First-principles data

CuInBr4 (P3m1, No. 156)
functional: PBE+D3(BJ)
D(E) averaged from about 0.2 eV below to about 0.2 eV above E_F: 0.984 states/eV per atom
spin polarization near E_F: -32.72 %
maximum spin magnetic moment on a single atom: 0.301 μ_B

CSi5 (P3m1)
functional: PET-OMat-S (machine-learned potential)
Voigt–Reuss–Hill shear modulus: 61.14 GPa
isotropic Young's modulus in the Voigt–Reuss–Hill (VRH) scheme: 152.1 GPa
elastic stiffness c11: 165.5 GPa
elastic stiffness c12: 49.71 GPa
elastic stiffness c13: 57.24 GPa
elastic stiffness c33: 246.9 GPa

RbPdIn (F-43m, No. 216), at 1.5 GPa
functional: PBE
cell parameter a: 7.127 Å
calculated density: 5.628 g cm⁻³
average nearest-neighbor distance: 3.086 Å
⟨d⟩ from the Rb site to its 4 NNs: 3.086 Å

zinc-blende Si0.5Ge0.5, at 2 GPa
functional: GW (G₀W₀@PBEsol)
calculated direct band gap: 3.086 eV

CdSnO3 (cadmium metastannate) (C2/m, No. 12), -3% biaxial strain in the (010) plane, other dimensions held
functional: MACE-MPA-0 (machine-learned potential)
E(ε) − E(0): 19.50 meV atom⁻¹
average in-plane stress (tensile positive): -7.493 GPa

ordered Hf0.5Ti0.5O2 (I-4m2, No. 119)
functional: PBEsol
V/N: 12.7 Å3/atom

SnPbGe2 (P-4m2), -3% uniaxial strain along [001], other dimensions held
functional: PBE
D(E_F): 0.095 states/eV per atom

ordered Sn0.5Si0.5O2 (Pmn21, No. 31)
functional: HSE06@PBE
calculated VBM–CBM gap: 3.52 eV

Li2PdH4 (I4/mmm)
functional: GW (G₀W₀@PBE)
calculated VBM–CBM gap: 2.58 eV

KBiO2 (P4mm)
functional: LDA
conduction-band effective mass: 0.25 m_0

CuAsCl4 (C2/m, No. 12)
functional: PBE+D3(BJ)
⟨d⟩ from the As site to its 6 NNs: 2.521 Å

InGaS3 (R32)
functional: PBEsol
calculated direct band gap: 0.605 eV
expt.: InGaS3 (P61): band gap = 2.73 eV (imaging spectroscopic ellipsometry)

Hf4CN3 (Cmmm), -1.5% uniaxial strain along [100]
functional: PBEsol
V/N: 11.5 Å3/atom

AuO2 (gold dioxide) (Fmmm, No. 69)
functional: LDA
remark: doubtful: it relaxed to a cell whose proportions differ from the given one's by over 8%
V/N: 13.8 Å3/atom

LaMnSi (P4/nmm, No. 129), spins alternating (110) planes
functional: r2SCAN
magnetic moment: 0.00 Bohr magnetons per atom
expt.: LaMnSi (PbFCl type, P4/nmm): saturation moment per atom = 0.08 μB

ordered GaSe0.625S0.375 (P3m1, No. 156), -3% biaxial strain in the (0001) plane
functional: PBE+D3(BJ)
cell parameter a: 3.595 Å
lattice constant c: 31.92 Å
calculated density: 4.875 g cm⁻³
average nearest-neighbor distance: 2.395 Å
shortest Ga–neighbor distance in the first coordination shell: 2.342 Å
distance from gallium to the furthest atom in its first coordination sphere: 2.447 Å

PdZnP4 (Pc)
functional: PBEsol
cell parameter a: 5.939 Å
unit-cell parameter b: 4.843 Å
lattice constant c: 7.563 Å
calculated density: 4.903 g cm⁻³
average nearest-neighbor distance: 2.251 Å
conventional unit-cell parameter β: 113.0 °

TiCrCSi (R3m, No. 160)
functional: LDA
remark: doubtful: it includes the strain energy of another functional's geometry
enthalpy of formation: -0.47 eV atom⁻¹

ordered Ta0.25Nb0.75W (Cmmm, No. 65)
functional: rSCAN
D(E) averaged from about 0.2 eV below to about 0.2 eV above E_F: 0.674 states/eV per atom

Co2Al13Sn (Amm2, No. 38)
functional: PET-OMat-S (machine-learned potential)
V/N: 16.1 Å3/atom

ordered InSe0.25S0.75 (P1, No. 1), +1.5% biaxial strain in the (001) plane
functional: r2SCAN+D3(BJ)
remark: doubtful
conduction-band effective mass: 0.29 m_0

HfNbTi2O8 (Cm, No. 8), +0.75% biaxial strain in the (001) plane
functional: PBEsol
remark: doubtful
D(E) averaged from about 0.4 eV below to about 0.4 eV above E_F: 0.351 states/eV per atom

beta-gallium monotelluride
functional: LDA
V/N: 29.3 Å3/atom
expt.: GaTe (C2/m): volume = 29.94 Å³/atom (diffraction)

Sn7C (P-43m, No. 215), -3% biaxial strain in the (001) plane
functional: PET-OMat-S (machine-learned potential)
V/N: 30.2 Å3/atom

HgZnSSe (R3m)
functional: PBEsol
bulk modulus K: 62 GPa

TaInF5 (Immm, No. 71)
functional: LDA
V/N: 18.0 Å3/atom

CuInPI (I212121, No. 24), +3% biaxial strain in the (100) plane
functional: LDA
V/N: 26.2 Å3/atom

Ge11C (P3m1, No. 156)
functional: PBEsol
D(E) averaged from about 0.4 eV below to about 0.4 eV above E_F: 0.094 states/eV per atom

PbGe (P63mc, No. 186), on the lattice of SnGe
functional: SevenNet-l3i5 (machine-learned potential)
bulk modulus K: 98 GPa

Pd3Ag3Sn2 (Pmm2), +3% biaxial strain in the (001) plane, other dimensions held
functional: PBE
remark: doubtful
E(ε) − E(0): 21.33 meV atom⁻¹

Cd6S5Se (P3m1, No. 156), +1.6% biaxial strain in the (10-10) plane
functional: AM05
V/N: 26.0 Å3/atom

ordered GaSe0.5S0.5, sheet, -1% biaxial strain in its plane
functional: RPBE
remark: doubtful
CBM depth below vacuum: 3.83 eV